Computed values

With RPBE, we obtain for CHfNNb (No. 160) an average volume per atom of 11.8 Å³ per atom.

With r²SCAN, we obtain for Cu3LiNi3Sn (No. 38) ((100) in-plane biaxial strain of -0.8%) an average volume per atom of 12.2 Å³ per atom.

With MEAM (force field), we obtain for rock-salt TiN (Fm-3m) (-0.75% biaxial strain in the (110) plane) an average volume per atom of 9.4 Å³ per atom. In the lab, unstrained TiN (Fm-3m) shows a volume of 9.49 Å³/atom (diffraction).

Calculations on AlGa2O6Sc (No. 1) ((100) in-plane biaxial strain of +0.5%) with PET-OMAD-S+D3(BJ) (machine-learned potential) yield an average volume per atom of 10.6 Å³ per atom.

Calculations on β-tin nitride ((0001) in-plane biaxial strain of +3%) with PET-MAD-S 1.6 (machine-learned potential) yield an average volume per atom of 17.5 Å³ per atom.

Calculations on Ge3Si (P63mc) with GGA-PBE yield an average volume per atom of 22.9 Å³ per atom.

With MACE-MPA-0 (machine-learned potential), we obtain for C2N3Nb4Ti (No. 187) an average volume per atom of 11.1 Å³ per atom.

Calculations on AlN3ScY (No. 156) with GGA-PBEsol yield an average volume per atom of 11.2 Å³ per atom.